First-principles data

formula & symmetry & case & functional & result & expt. \\
\hline
WGeSi & I4mm & (100) surface, 8.1 Å film & optB86b-vdW & electronic density of states near the Fermi level (within about 0.2 eV) 0.553 states/eV per atom & - \\
ordered In₀.₅Al₁.₅O₃ & Cm & - & SevenNet-0 (machine-learned potential) & atomic volume 10.9 Å^3/atom & - \\
Sc₂Ni₂In & P4/mbm & (100) surface, 7.1 Å film & PET-OMat-S (machine-learned potential) & surface energy 1.38 J/m^2 & - \\
Ta₄WC₅ & Immm & - & PET-OMat-S (machine-learned potential) & formation energy per atom -0.45 eV/atom & - \\
Fe₂Co₃ & I4/mmm & (001) surface, 14.2 Å film & PBE & mean distance to the closest neighbouring atom 2.414 Å; film thickness t from the outermost nuclear positions 12.57 Å; minimum atomic pair distance r_min 2.370 Å & - \\
Rb₂SnF₆ & P3̄m1 & (101̄0) surface, 10.7 Å film & RPBE & ionization energy 7.28 eV & - \\
YSc₃InN₅ & Cm & neutral missing Sc atom (v_Sc) (site 3 of 3), 30-atom cell & PBE & calculated largest eigenvalue gap in the neighborhood of the Fermi level 1.140 eV; calculated electronic gap between occupied and empty levels 0.000 eV & - \\
cuprite (Cu₂O) & - & (111) surface, 9.8 Å film & PBEsol & ionization energy 4.86 eV & ionisation energy = 5.54 eV (cuprite, simple cubic, (111) face, 300 K, photoemission with 6 eV laser light) \\